Computed values

Bi3Ga5InP3 (P3m1, no. 156) | WC | N(E) within ~0.4 eV of E_F: 0.183 states/eV per atom
BaNNbO2 (P4mm, no. 99) | MACE-MPA-0 (machine-learned potential) | volume per atom: 14.9 Å³ per atom
Nb2Si2Zr (P4/mbm, no. 127) | GGA-PBEsol | N(E) within ~0.2 eV of E_F: 0.268 states/eV per atom | Hill shear modulus: 120.6 GPa | aggregate Young's modulus Y (VRH): 296.6 GPa | elastic constant C11: 364.4 GPa | elastic constant C12: 92.23 GPa | elastic constant C13: 109.2 GPa
BeP4Si2Zn (I-4, no. 82) | PET-OMat-S (machine-learned potential) | formation energy from the elements: -0.35 eV per atom
MgCdHg2Te4 (Pm) | HSE06 | ρ_calc: 6.221 g/cm^3 | mean nearest-neighbour distance: 2.821 Å | cell length a: 7.572 Å | unit cell dimension b: 4.632 Å | lattice parameter c: 7.977 Å | β (conventional cell): 90.02 deg
Pb2Ge3SeTe4 (Imm2) | r2SCAN+rVV10 | volume per atom: 29.6 Å³ per atom
FeO6Y2Zn (R-3, no. 148), constrained to the La2FeZnO6 lattice | LDA | theoretical band-gap energy: 0.00 eV
AlB2-type TaB2 (P6/mmm) | GGA-PBEsol | formation energy from the elements: -0.71 eV per atom [experiment: formation enthalpy -209.2 kJ/mol, or -0.7227 eV/atom (hexagonal, 298 K)]
CdPb4Te5 (I4/m, no. 87) | TASK | average electron effective mass: 0.18 m₀
Ba2OP2Sr2 (I4/mmm, no. 139) | GGA-PBEsol | average electron effective mass: 0.19 m₀
CuLiSc4 (Cmmm, no. 65) | HSE06 | lowest q = 0 optical phonon frequency ν_opt (minus sign if imaginary): 105.9 cm^-1
HgSe3Zn2 (I212121, no. 24) | Stillinger-Weber (force field) | volume per atom: 23.1 Å³ per atom
CuFSrTe (P4/nmm, no. 129), uniaxially strained by +2.4% along [100], zero transverse strain | CHGNet 0.3.0 (machine-learned potential) | strain-induced change in total energy: 2.619 meV per atom | uniaxial stress (+ tensile, − compressive): 1.639 GPa
AgHg2ScSe3S (Cm) | r²SCAN | ρ_calc: 6.190 g/cm^3 | mean nearest-neighbour distance: 2.544 Å | cell length a: 8.585 Å | unit cell dimension b: 8.537 Å | lattice parameter c: 7.379 Å | β (conventional cell): 125.3 deg
La2Rh (Pnnm, no. 58) | MACE-MPA-0 (machine-learned potential) | volume per atom: 33.3 Å³ per atom
HgMg3S3Se (Cm, no. 8) | r²SCAN | average electron effective mass: 0.22 m₀
Li2O4PbRb2 (C2/m, no. 12) | GGA-PBEsol | volume per atom: 14.3 Å³ per atom
CaMo2O4 (I41/amd), +1.2% uniaxial strain along [100] | HSE06 | lattice parameter c: 7.298 Å | ρ_calc: 5.756 g/cm^3 | mean nearest-neighbour distance: 2.138 Å | shortest Mo nearest-neighbour distance: 2.118 Å | d_max from Mo to its first coordination shell: 2.146 Å | average transverse strain: -0.381 %
Ir2VZn (P4/mmm, no. 123), +2% biaxial strain in (001), no Poisson relaxation | AM05 | N(E) within ~0.2 eV of E_F: 0.776 states/eV per atom | mean Fermi velocity ⟨v_F⟩: 4.821 10⁵ m/s | strain-induced change in total energy: 17.68 meV per atom | mean biaxial stress (tension positive): 10.24 GPa
Ba2Cu2CoO2Se2 (I4/mmm) | SCAN+rVV10 (remark: doubtful: it includes the strain energy of another functional's geometry) | formation energy from the elements: -1.51 eV per atom
CaAl2P2 (R-3m) | vdW-DF3-opt2 (remark: doubtful: it includes the strain energy of another functional's geometry) | formation energy from the elements: -0.82 eV per atom
BaCaCuGe (R3m) | SOGGA11 | formation energy from the elements: -0.52 eV per atom
Ag2PbO2 (C2/c), -2.4% biaxial strain in the (010) plane | DD-PBE0 | theoretical band-gap energy: 2.12 eV
MgRu2Ti (P4/mmm, no. 123), constrained to the MgVRu2 lattice | r²SCAN | mean nearest-neighbour distance: 2.608 Å | average of the 8 shortest interatomic distances from the Ti site: 2.579 Å
cadmium diarsenide (I4122, no. 98), uniaxial [001] strain of +1.6% | HSE06 | average transverse strain: -0.578 %
CuNi2Sn (P4/mmm, no. 123) | rVV10 | N(E) within ~0.4 eV of E_F: 0.506 states/eV per atom
BiErPt (F-43m, no. 216), biaxially strained by -2% in the (001) plane | WC (remark: doubtful: the run may have ended in a false, metastable or unconverged electronic or spin state) | N(E) within ~0.2 eV of E_F: 6.001 states/eV per atom | mean Fermi velocity ⟨v_F⟩: 0.371 10⁵ m/s | spin polarization P close to the Fermi level: -94.55 % | largest local spin magnetic moment μ_spin: 2.579 μB
2H-silver aluminate | PBEsol+SOC | volume per atom: 10.9 Å³ per atom [experiment: volume 11.09 Å³/atom (diffraction)]
Au2Cu9Pt (P-3m1, no. 164) | GGA-PBEsol | N(E) within ~0.4 eV of E_F: 0.272 states/eV per atom | Hill shear modulus: 68.05 GPa | aggregate Young's modulus Y (VRH): 181.4 GPa | elastic constant C11: 291.9 GPa | elastic constant C12: 136.0 GPa | elastic constant C13: 116.2 GPa
GaN2Nb4Si (P-6m2, no. 187) | GGA-PBEsol | formation energy from the elements: -0.83 eV per atom
ScPtPd2 (P4/mmm) | r²SCAN | volume per atom: 15.7 Å³ per atom
AgSiY (P-6m2, no. 187) | OFR2 | formation energy from the elements: -0.55 eV per atom